Pb5SSe4 (space group P-1) / HSE06 / cell parameter a 4.334 angstrom / lattice parameter b 7.506 angstrom / cell length c 9.693 angstrom / crystallographic density Dx 7.984 g/cm³ / mean distance to the closest neighbouring atom 3.040 angstrom / mean bond length at the S site for 6-fold coordination 3.014 angstrom
Zr6IrTe2 (space group P31m), Ti substituting for Zr (14-fold site), 1 in 18 / r²SCAN / cell parameter a 7.783 angstrom / cell length c 3.696 angstrom / mean dopant–neighbour distance over the 2 closest atoms 2.559 angstrom / volume change per atom -1.098 %
ScSb3S6 (space group P21/m), In dopant on a Sc site, 1 in 4 / r²SCAN+D3(BJ) / cell parameter a 10.96 angstrom / lattice parameter b 3.729 angstrom / cell length c 11.63 angstrom / mean dopant–neighbour distance over the 8 closest atoms 2.846 angstrom / volume change per atom 1.081 %
PdSiS3 (space group C2/m), Au substituting for Pd, 1 in 6 / r²SCAN+rVV10 / cell parameter a 13.99 angstrom / lattice parameter b 3.418 angstrom / cell length c 9.123 angstrom / mean dopant–neighbour distance over the 4 closest atoms 2.448 angstrom / volume change per atom 0.853 %
CdGeP2 chalcopyrite / r²SCAN / cell parameter a 5.760 angstrom / cell length c 10.83 angstrom; vs expt.: a = 5.741, c = 10.775 Å (chalcopyrite, 298 K)
FrSnBr3 (space group Pm-3m), Al substituting for Sn, 12.5% Al / r²SCAN / cell parameter a 5.800 angstrom / mean dopant–neighbour distance over the 6 closest atoms 2.695 angstrom / volume change per atom -2.811 %
CdCu2GeSSe3 (space group P1), Hg dopant on a Cd site, 1 in 5 / r²SCAN / cell parameter a 5.706 angstrom / lattice parameter b 5.706 angstrom / cell length c 6.762 angstrom / mean dopant–neighbour distance over the 4 closest atoms 2.655 angstrom / volume change per atom 0.146 %
PdTi2Si2 (space group P4/mbm) / r²SCAN / cell parameter a 6.238 angstrom / cell length c 3.781 angstrom
HfMoSn3Se10 (space group Cm) / r²SCAN+rVV10 / cell parameter a 23.23 angstrom / lattice parameter b 3.710 angstrom / cell length c 8.990 angstrom / crystallographic density Dx 6.285 g/cm³ / mean distance to the closest neighbouring atom 2.643 angstrom / angle β between the conventional lattice vectors a and c 104.4 deg
In2Ag2SeTe3 (space group C2), Bi dopant on a Te site (site 1 of 2), 1 in 12 / r²SCAN / cell parameter a 13.97 angstrom / lattice parameter b 6.459 angstrom / cell length c 6.425 angstrom / mean dopant–neighbour distance over the 4 closest atoms 2.894 angstrom / volume change per atom 0.298 %
Ga2Ni2ScLa (space group P-3m1) / r²SCAN / cell parameter a 4.275 angstrom / cell length c 6.967 angstrom / crystallographic density Dx 6.638 g/cm³ / mean distance to the closest neighbouring atom 2.653 angstrom / closest atom–atom distance 2.469 angstrom
CuAl2-type NiTa2, Na dopant on a Ta site, 1 in 16 / r²SCAN / cell parameter a 6.183 angstrom / cell length c 4.868 angstrom / mean dopant–neighbour distance over the 15 closest atoms 3.009 angstrom / volume change per atom 0.319 %
AlNiRuMn (space group F-43m), Fe dopant on a Ru site, 1 in 8 / r²SCAN / cell parameter a 5.855 angstrom / mean dopant–neighbour distance over the 8 closest atoms 2.488 angstrom / volume change per atom -1.029 %
Ni7PtCo2Fe2 (space group P4/mmm), Pb dopant on a Pt site, 1 in 4 / r²SCAN / cell parameter a 3.564 angstrom / cell length c 10.72 angstrom / mean dopant–neighbour distance over the 12 closest atoms 2.626 angstrom / volume change per atom 1.051 %
Pt2GeSi (space group Pmc21) / r²SCAN / cell parameter a 3.649 angstrom / lattice parameter b 12.11 angstrom / cell length c 5.708 angstrom
SnAl2O5 (space group Cmcm), Ga dopant on a Sn site, 1 in 6 / r²SCAN / cell parameter a 3.607 angstrom / lattice parameter b 9.570 angstrom / cell length c 10.04 angstrom / mean dopant–neighbour distance over the 6 closest atoms 2.070 angstrom / volume change per atom -1.042 %
ZrNi5As (space group P4/mmm), Ga substituting for As, 1 in 4 / r²SCAN / cell parameter a 3.735 angstrom / cell length c 6.540 angstrom / mean dopant–neighbour distance over the 8 closest atoms 2.367 angstrom / volume change per atom -0.177 %
rhombohedral TiBaO3 / r²SCAN / cell parameter a 5.678 angstrom / cell length c 6.982 angstrom; vs expt.: a = 5.656, c = 6.953 Å (diffraction)
Zn4HgTe5 (space group I-4m2), Bi dopant on a Te site (site 1 of 3), 1 in 25 / r²SCAN / cell parameter a 4.382 angstrom / cell length c 31.15 angstrom / mean dopant–neighbour distance over the 4 closest atoms 2.655 angstrom / volume change per atom 0.232 %
Hf3Ta2S3Se7 (space group P3m1), F substituting for S (site 2 of 3), 1 in 9 / r²SCAN+D3(BJ) / cell parameter a 3.595 angstrom / cell length c 30.60 angstrom / mean dopant–neighbour distance over the 3 closest atoms 2.317 angstrom / volume change per atom -0.821 %
NbTiZrN3 (space group C2/c) / r²SCAN / cell parameter a 5.396 angstrom / lattice parameter b 9.422 angstrom / cell length c 5.395 angstrom / crystallographic density Dx 7.029 g/cm³ / mean distance to the closest neighbouring atom 2.170 angstrom / angle β between the conventional lattice vectors a and c 109.3 deg
MgNi2Cu3 (space group C2/m) / PBEsol / cell parameter a 8.833 angstrom / lattice parameter b 5.094 angstrom / cell length c 6.927 angstrom
Fr3OI (space group P63/mmc), H dopant on an O site, 1 in 6 / r²SCAN / cell parameter a 8.431 angstrom / cell length c 7.399 angstrom / mean dopant–neighbour distance over the 6 closest atoms 3.150 angstrom / volume change per atom 4.311 %
MoWGeSi3 (space group P4mm), Ga dopant on a Si site (next to 4 Ge, 1 Mo, 1 Si and 4 W), 1 in 12 / r²SCAN / cell parameter a 3.237 angstrom / cell length c 7.969 angstrom / mean dopant–neighbour distance over the 10 closest atoms 2.678 angstrom / volume change per atom 0.696 %
chalcopyrite CdGeAs2, Re dopant on a Ge site, 1 in 8 / r²SCAN / cell parameter a 5.982 angstrom / cell length c 11.31 angstrom / mean dopant–neighbour distance over the 4 closest atoms 2.374 angstrom / volume change per atom -0.032 %
VScO4 (space group P2/c) / r²SCAN / cell parameter a 4.750 angstrom / lattice parameter b 5.249 angstrom / cell length c 4.947 angstrom / crystallographic density Dx 4.338 g/cm³ / mean distance to the closest neighbouring atom 1.822 angstrom / angle β between the conventional lattice vectors a and c 96.97 deg; vs expt.: VScO4 (I41/amd): density 3600 kg/m³, or 3.6 g/cm³
Ti4ZrSe10 (space group P-3m1) / r²SCAN+D3(BJ) / cell parameter a 3.590 angstrom / cell length c 30.24 angstrom
AlFe3, slab cut parallel to the (10-10) plane, about 9 Å thick ({10-10} on the underlying hexagonal axes) / PBEsol / cell parameter a 4.115 angstrom / lattice parameter b 5.107 angstrom / mean distance to the closest neighbouring atom 2.429 angstrom / vertical height h between the lowest and highest atoms 7.412 angstrom
IrY6O12 (space group R-3), Dy dopant on an Y site, 1 in 12 / PBEsol / cell parameter a 9.700 angstrom / cell length c 9.244 angstrom / mean dopant–neighbour distance over the 7 closest atoms 2.294 angstrom / volume change per atom -0.402 %
Sn2ZrS2Se4 (space group P3m1), Bi dopant on a Sn site (next to 3 S and 3 Se), 1 in 8 / r²SCAN+D3(BJ) / cell parameter a 3.784 angstrom / cell length c 18.36 angstrom / mean dopant–neighbour distance over the 6 closest atoms 2.771 angstrom / volume change per atom 1.042 %
Ti2Ge (space group I4/mmm), Pb substituting for Ge, 1 in 10 / r²SCAN / cell parameter a 3.705 angstrom / cell length c 14.44 angstrom / mean dopant–neighbour distance over the 9 closest atoms 2.826 angstrom / volume change per atom 2.239 %
ZnPb3STe3 (space group Amm2) / r²SCAN / cell parameter a 4.428 angstrom / lattice parameter b 11.86 angstrom / cell length c 9.916 angstrom